Crystal  Space group  Method  Result  experimental value
ScNiRuSn  F-43m, no. 216  r²SCAN  unscreened intraband plasma energy 3.75 eV; ħω of the lowest plasmon 14.52 eV; αs (opaque sample) 50 %; visible light transmission (VLT) through a 10 nm film 26 %; average interband dielectric loss factor ε″ over the 800–2500 nm band 23  -
PdTe2  Pnnm  r²SCAN+rVV10  unscreened intraband plasma energy 4.20 eV; minimum unscreened ħω_p over polarizations 3.68 eV; ħω of the lowest plasmon 16.98 eV; −Re(ε)/Im(ε) at a wavelength of 633 nm 0.44; αs (opaque sample) 39 %; visible light transmission (VLT) through a 10 nm film 36 %  PdTe2 (P-3m1): plasma energy = 4.5 eV (roughly, in the basal plane, at a low temperature, from the optical conductivity's spectral weight, on a single crystal)
YPt2Al9  I41/amd, no. 141  r²SCAN  unscreened intraband plasma energy 3.19 eV; minimum unscreened ħω_p over polarizations 2.75 eV; ħω of the lowest plasmon 16.86 eV; −Re(ε)/Im(ε) at a wavelength of 633 nm 0.26; αs (opaque sample) 33 %; visible light transmission (VLT) through a 10 nm film 14 %  -
CuAsSe  P-3m1, no. 164  r²SCAN  unscreened intraband plasma energy 3.18 eV; minimum unscreened ħω_p over polarizations 3.08 eV; ħω of the lowest plasmon 17.77 eV; αs (opaque sample) 58 %; visible light transmission (VLT) through a 10 nm film 47 %; width of the hyperbolic region 0.00 eV  -
SrPd9Ge2  I41/amd, no. 141  r²SCAN  unscreened intraband plasma energy 3.18 eV; minimum unscreened ħω_p over polarizations 3.06 eV; −Re(ε)/Im(ε) at a wavelength of 633 nm 0.27; αs (opaque sample) 37 %; visible light transmission (VLT) through a 10 nm film 23 %; width of the hyperbolic region 0.00 eV  -
YAl2Sn2  Cmcm, no. 63  r²SCAN  unscreened intraband plasma energy 5.08 eV; minimum unscreened ħω_p over polarizations 4.31 eV; ħω of the lowest plasmon 14.47 eV; −Re(ε)/Im(ε) at a wavelength of 633 nm 0.69; αs (opaque sample) 25 %; visible light transmission (VLT) through a 10 nm film 14 %  -
Nb2MnFe3  P63/mmc  r²SCAN  unscreened intraband plasma energy 2.23 eV; minimum unscreened ħω_p over polarizations 1.79 eV; ħω of the lowest plasmon 9.58 eV; −Re(ε)/Im(ε) at a wavelength of 633 nm 0.10; αs (opaque sample) 36 %; visible light transmission (VLT) through a 10 nm film 15 %  -
Ba2TlIn  Amm2, no. 38  r²SCAN  unscreened intraband plasma energy 2.03 eV; minimum unscreened ħω_p over polarizations 1.97 eV; ħω of the lowest plasmon 9.37 eV; αs (opaque sample) 43 %; visible light transmission (VLT) through a 10 nm film 23 %; width of the hyperbolic region 0.00 eV  -